First-principles data

- ordered In0.4Ga0.6N in Cm, monoclinic: r2SCAN calculated width of the largest electronic gap close to EF 0.514 eV, calculated occupied-unoccupied gap 0.514 eV; vs experimental value: In0.4Ga0.6N (alloy, P63mc): band gap 2.05 eV (film, optical transmission)
- ZnIrTaMg in F-43m, cubic: HSE06 calculated Eg 0.3 eV
- ordered CoAs0.25Sb0.75 in Pmm2, orthorhombic, Bi_As, on 1 of 4 sublattice sites: r2SCAN ΔE_sub 0.9 eV
- AgLaCaTe3 in P21/m, monoclinic, (010)-oriented surface, 4.3 Å thin film: HISS+SOC E_vac − E_CBM 3.5 eV
- TiSi3TaC5 in P3m1, trigonal: r²SCAN+SOC DOS near EF (about ±0.4 eV) 0.188 states/eV per atom
- BiAuO2, film, in (001) orientation,, ~12 Å thick, indexed on the ordered crystal's axes, outermost Bi replaced by As: HISS calculated Eg 2.4 eV
- AlTa in I41/amd, tetragonal, Ge_Al, on 1 of 18 sublattice sites: rMS-RPBEl (remark: doubtful: it includes the strain energy of another functional's geometry) ΔE_sub 0.0 eV
- Pt2MoSi3 in Pmc21, orthorhombic, Pd_Pt (10-fold site), on 1 of 8 sublattice sites: r2SCAN DOS near EF (about ±0.4 eV) 0.206 states/eV per atom
- Mg2EuSb2 in P-3m1, trigonal, La_Eu, on 1 of 6 sublattice sites: PBEsol ΔE_sub 0.2 eV
- Ga4Zn7Ag in P-3m1, trigonal, neutral V_Zn (site 1 of 4), relative to the pure elements, supercell of 48 atoms: r2SCAN (remark: doubtful: the cell may not be fully relaxed) formation energy 0.2 eV
- Zn2NiSc3 in P4/mmm, tetragonal, (110)-oriented surface, 6.8 Å thin film: PBEsol surface energy 1.5 J m⁻²
- Co2Y3 in P-3m1, trigonal, (10-11)-oriented surface, 9.8 Å thin film: MS-B86bl calculated Eg 0.0 eV
- pyrite-type GeN2 in Pa-3: PBEsol+D3(BJ) calculated width of the largest electronic gap close to EF 2.479 eV, calculated occupied-unoccupied gap 2.479 eV
- CuPdZrMg in F-43m, cubic, (110)-oriented surface, 9.1 Å thin film: HSE06 calculated Eg 0.0 eV
- Cu7PdPt4 in P-3m1, trigonal: SevenNet-l3i5 (machine-learned potential) K0 185 GPa
- ZnNi3Ta2 in P63/mmc, hexagonal, (10-10)-oriented surface, 8.4 Å thin film: SevenNet-0 (machine-learned potential) surface energy 2.0 J m⁻²
- AlCoTaLi in F-43m, cubic: HSE06 V/N 13 Å3/atom
- MoSi2-type Ti2Pd in I4/mmm, Hf substituting for Ti, 1 in 18: r2SCAN ΔE_sub 0.1 eV
- GaNb4Sb2 in I4/mcm, tetragonal, (101)-oriented surface, 6.7 Å thin film: HSE06 DOS near EF (about ±0.2 eV) 0.598 states/eV per atom
- Zn2Cd2Se3Te in C2, monoclinic, Ga_Zn, 25% Ga doping: r²SCAN+D4 calculated width of the largest electronic gap close to EF 0.868 eV, calculated occupied-unoccupied gap 0.000 eV
- TaNi6Ga in P4/mmm: HSE06 (remark: doubtful: the average over energy may be far from the value at the Fermi level itself, and can even change the other way) DOS near EF (about ±0.4 eV) 0.160 states/eV per atom
- Cu2YLaSi2 in P-3m1, trigonal: PBEsol softest optical mode frequency at q = 0 (negative if unstable) 90.45 cm-1
- InSbS in C2/m, monoclinic: HSEsol calculated Eg 1.3 eV
- GeSiCSn in Pmm2: r2SCAN a-axis lattice constant 3.676 Å, unit cell dimension b 3.759 Å, cell parameter along the c axis 10.65 Å
- ordered Hf0.5Ti1.5Mn in P4/mmm, tetragonal: r2SCAN a-axis lattice constant 3.016 Å, cell parameter along the c axis 10.06 Å, density 7.835 g/cm^3, average nearest-neighbor distance ⟨dNN⟩ 2.613 Å, average distance from Hf to its 12 nearest neighbors 3.042 Å
- VS in Pnma: vdW-DF-cx DOS near EF (about ±0.2 eV) 0.931 states/eV per atom
- GaIrFeTi in F-43m, cubic, Ru_Ir, on 1 of 8 sublattice sites: r2SCAN a-axis lattice constant 5.952 Å, avg. dopant–NN distance (8 neighbors) 2.554 Å, per-atom volume change ΔV/V0 -0.193 %
- SnO2 (tin dioxide), Sb_Sn in a sheet, on 1 of 12 sublattice sites: r2SCAN (remark: doubtful) vacuum work function 5.1 eV
- FeCN2 (iron carbodiimide) in P63/mmc, hexagonal, (11-20)-oriented surface, 4.6 Å thin film: r2SCAN (remark: not the ground state; doubtful: the run may have ended in a false, metastable or unconverged electronic or spin state) calculated Eg 0.0 eV
- VN (vanadium nitride) in I41md, tetragonal, (110)-oriented surface, 4.7 Å thin film: r²SCAN+rVV10 surface energy 3.7 J m⁻²
- CaMn2As2 in P-3m1: r2SCAN a-axis lattice constant 4.225 Å, cell parameter along the c axis 6.968 Å; vs experimental value: a = 4.238, c = 7.033 Å (trigonal CaAl2Si2-type, 300 K, hexagonal setting, powder XRD Rietveld)
- CaAlF6 in Fm-3m, neutral Ca-on-Al antisite, 32-atom cell, from the pure elements: vdW-DF-cx (remark: doubtful: it includes the strain energy of another functional's geometry) formation energy 6.4 eV